DFT results

[HSE06+D3] SeS2 (selenium disulfide) in C2: net magnetic moment = 0.00 μB/atom
[r2SCAN+rVV10] CaY2ThTe6 in P21/m: formation energy = -1.62 eV/atom
[r²SCAN] NbVNi2B2 in Pmn21: formation energy = -0.58 eV/atom
[GGA-PBE] RuO2 in P42/mnm: volume = 10.6 Å³/atom; vs experiment: volume 10.46 Å³/atom (diffraction)
[HSE06 with 10% exact exchange] Cr2F9 in P1, share: 10: band gap by HSE06 with 10% exact exchange = 0.00 eV
[r²SCAN] BaZnMnN2 in P4/nmm: computed least direct gap = 0.34 eV
[r²SCAN] Ni9H in P-3m1 (remark: the magnetic order is undecided): largest atomic moment = 0.84 μB, magnetisation = 0.72 T, size of the spin polarisation at Fermi level = 72 %, lead of parallel spins over the best other order = 1 meV per magnetic atom
[r²SCAN] CaEuAs2 in P-6m2: computed band gap = 0.00 eV
[r²SCAN] Fe6Ni2C in Fm-3m: density = 7.84 g/cm³, energy above competing phases = 178 meV/atom, cohesive energy = 4.87 eV/atom, states at Fermi level = 0.71 per eV per atom
[r2SCAN+U] Rb3Co2O5 in Cm: computed band gap = 1.37 eV
[GGA-PBE] SiP2O7 (silicon pyrophosphate) in P63/m: density = 2.78 g/cm³, cohesive energy = 5.61 eV/atom; vs experiment: SiP2O7 (AIII, monoclinic, P21/c): density 3.046 g/cm³ (single crystal, X-ray density, X-ray diffraction)
[LDA] TbAuSn in P63mc, compare: structure (remark: 4f levels left out): volume in LDA = 22.20 Å³ per atom, formation energy in LDA = -0.911 eV per atom
[optB86b-vdW] KYF4 in I41/amd: volume = 15.0 Å³/atom; vs experiment: KYF4 (P32): volume 16.39 Å³/atom (293 K, diffraction)
[r2SCAN+U] CoOsF6 in P-1: computed least direct gap = 0.71 eV
[r2SCAN+D4] (AsHCl2)(PHCl2) in P1: net magnetic moment = 0.00 μB/atom
[HSE] NaPtAs in P213: computed band gap = 0.00 eV
[HSE] BeSiP2 in Pna21: computed band gap = 1.88 eV
[PBEsol+DMFT at 600 K with a fixed double counting] Ti4CrMn6Fe in P-3m1, double counting: fixed, kelvin: 600: magnetic ions' share of the states at the poorer edge of the gap by DMFT, taken as 0 if there is no gap or a wide band sets it = 0.0 %
[r²SCAN] Na3ScO2(N3)2 in R-3m: volume = 12.3 Å³/atom
[r2SCAN+U] α-iron(III) fluoride: lead of the best altermagnetic order over the best other = 41.2 meV per magnetic atom, largest altermagnetic splitting = 0.14 eV
[r²SCAN] Hf3MnIr2 in Cmmm: density = 16.09 g/cm³, energy above competing phases = 43 meV/atom, cohesive energy = 6.83 eV/atom, states at Fermi level = 0.28 per eV per atom
[GGA-PBE] K2AuAs in Cmcm: formation energy = -0.53 eV/atom
[r²SCAN] NaAsF6 in Fm-3m: density = 2.74 g/cm³, energy above competing phases = 10 meV/atom, cohesive energy = 3.73 eV/atom
[r²SCAN] FeSbO4 in P2/c: density = 6.13 g/cm³, cohesive energy = 4.69 eV/atom; vs experiment: FeSbO4 (rutile, P42/mnm): density 6 g/cm³ (powder)